| formula | symmetry | case | functional | remark | result | lab value |
|---|---|---|---|---|---|---|
| Ga2AlAsSb2 | P3m1 | +1.5% uniaxial strain along [0001] | LDA | - | V/N 26.5 Å³/atom | - |
| zinc-blende ZnS | F-43m | +3% shear strain between [110] and [001] | PET-OMAD-S (machine-learned potential) | - | strain energy 2.569 meV atom⁻¹; τ 1.432 GPa | - |
| LiHfIrGe | F-43m | +3% shear strain between [001] and [110] | r2SCAN | - | computed smallest valence-to-conduction band gap at the same k-point 1.651 eV | - |
| In2S2Se | Imm2 | - | HSE06 | doubtful: it includes the strain energy of another functional's geometry | formation energy per atom -0.63 eV/atom | - |
| Rb2NaInF6 | Fm-3m | - | r2SCAN | without LO-TO splitting | maximum zone-center phonon frequency (no LO-TO splitting) 514 cm⁻¹ | - |
| Ba2CaRuSe6 | I4/m | - | PBEsol | - | wavenumber of the lowest-lying optical phonon at the Brillouin zone centre (negative if imaginary) -125.5 cm⁻¹ | - |
| Rb2Be2Br5Cl | Cm | - | GW (G0W0@HSE06) | - | computed band gap 7.08 eV | - |
| Al2O3 | R3m | - | HSE06+BSE | - | BSE refractive index at 589 nm 1.796 | Al2O3 (sapphire, R-3c): refractive index 1.769 (at 589.3 nm, 293 K) |
| ScGe | Cmcm | +1.5% shear strain between [001] and [100] | PET-OMAD-S (machine-learned potential) | - | strain energy 1.305 meV atom⁻¹; τ 1.521 GPa | - |
| CdSnF6 | Fm-3m | at 16 GPa | HSE06+BSE | - | ground-state direct-exciton binding energy 1.164 eV; BSE refractive index at 589 nm 1.486 | - |
| LiLu2TaO6 | P21/c | on the lattice of LiLa2TaO6 | r2SCAN | - | avg. NN distance rNN 2.069 Å; average Lu-site bond length (8 nearest neighbors) 2.504 Å | - |
| Zn2ScGa3O8 | R-3m | - | PBEsol | - | harmonic average of the effective mass of holes over crystal directions 1.522 m_e; VRH shear modulus G 75.79 GPa; polycrystalline Young's modulus (Hill) 199.0 GPa; c11 293.4 GPa; c12 125.4 GPa | - |
| HfTe2 | R-3m | - | LDA+SOC | - | DOS within ~0.2 eV of EF 0.300 states/eV per atom | - |
| TiOsAl2 | F-43m | - | BEEF-vdW | - | formation energy per atom -0.52 eV/atom | - |
| wurtzite CdSe | P63mc | +1.5% uniaxial strain along [11-20] | r2SCAN | doubtful | average high-frequency dielectric constant 6.408; directionally averaged lattice thermal conductivity κL at room temperature 7.847 W/mK; lattice contribution to the thermal conductivity normal to the c axis at room temperature 7.802 W/mK; lattice thermal conductivity κL along c at room temperature 7.938 W/mK; average κL at room temperature (isotopically pure) 8.025 W/mK; polarization-averaged long-wavelength refractive index 2.531 | CdSe (hexagonal, P63mc): thermal conductivity 6.9 W/(m K) (single crystal, along c, undoped); unstrained CdSe (P63mc): thermal conductivity 4.53 W/(m K) (295 K); unstrained CdSe (hexagonal, point group 6mm, P63mc): thermal conductivity 6.2 W/(m K) (single crystal, in the basal plane, 293 K); unstrained CdSe (wurtzite, P63mc): electronic permittivity 6.35, refractive index 2.57 (single crystal) |
| CdBeZn2O4 | I-42m | - | r2SCAN | without LO-TO splitting | maximum zone-center phonon frequency (no LO-TO splitting) 673 cm⁻¹ | - |
| Rb2Zn2OSe2 | C2/m | -2% uniaxial strain along [100] | TASK | - | computed band gap 3.85 eV | - |
| ordered GaP0.5As0.25Sb0.25 | P-42m | - | PBEsol | - | formation energy per atom -0.26 eV/atom | - |
| ReFe2Ni | P4/mmm | at 2.5 GPa | SOGGA | doubtful: it relaxed to a cell whose proportions differ from the given one's by over 8% | V/N 11.0 Å³/atom | - |
| YAlN2 | P3m1 | -1.5% biaxial strain in the (10-10) plane | PBEsol | - | strain energy 4.202 meV atom⁻¹; mean in-plane stress (negative in compression) -3.114 GPa | - |
| BeHg3TeS3 | R3m | - | PBEsol | - | speed of sound (longitudinal, polycrystalline) 3.406 km/s; isotropic aggregate VS 1.672 km/s; θD from the mean sound velocity 193.7 K | - |
| Li3Ti3Ir3Sn2Si | Imm2 | - | r2SCAN+D3(BJ)-ATM | doubtful | harmonic average of the effective mass of holes over crystal directions 0.807 m_e | - |
| Na2ZnGeSeS3 | Cm | - | r2SCAN | - | static k value 8.9 | - |
| Hg3Zn3Se4Te2 | Cm | - | PBEsol | - | VRH shear modulus G 18.35 GPa; polycrystalline Young's modulus (Hill) 49.24 GPa; Hill-averaged Poisson ratio 0.342; speed of sound (longitudinal, polycrystalline) 3.320 km/s; isotropic aggregate VS 1.627 km/s; θD from the mean sound velocity 180.6 K | - |